DFT results

When the (0 1 0) facet of HfZr₂TiN₂ (space group Amm2) (7.6 Å thick film) is calculated with optB88-vdW, the electronic DOS in a window of about ±0.2 eV centered on the Fermi energy is 0.897 states/eV per atom.
We ran revTPSS on a neutral iridium-site vacancy (V_Ir) in A15 Ti₃Ir (32-site supercell, μ_Ir at the Ir-rich limit) (remark: doubtful: it includes the strain energy of another functional's geometry) and found that its E_form is 5.0 eV.
We ran PET-OMat-S (machine-learned potential) on a neutral antimony-site vacancy (V_Sb) in zinc-blende indium(III) antimonide (32-site supercell, μ_In at the In-rich limit) and found that its E_form is 1.8 eV.
We ran DFT-PBEsol on an aluminum atom occupying a beryllium lattice site (Al_Be) in Be₄NiSi (space group F4̄3m) (1 out of 16) (remark: doubtful) and found that its energy of substitution is 1.6 eV.
When a neutral aluminum-on-gallium antisite (Al_Ga) (site 1 of 3) in GaAlSb₂ (space group Cm) (36-atom simulation cell, with respect to the elemental phases) is calculated with PET-MAD-S 1.6 (machine-learned potential), the E_form is -0.1 eV.
When the (1 0 0) facet of HZO (HfZrO₄) (space group Pmmn) (3.6 Å thick film) is calculated with DFT-PBE, the surface energy per unit area is 0.9 J m⁻².
We ran DFT-r2SCAN on Sn substituting for Ge in MgGeN2 (space group P3m1) (1 in 9) and found that its calculated widest gap in the density of states around E_F is 0.533 eV and its calculated HOMO-LUMO energy gap ΔE_HL is 0.533 eV. In experiments on MgGeN2 (Pna21), the band gap is 4.28 eV (film, optical transmittance).
When a tin atom occupying an antimony lattice site (Sn_Sb) in a sheet of BiSbSeTe₂ (1 out of 4) is calculated with LAK, the maximum spin magnetic moment on a single atom is 0.172 Bohr magnetons.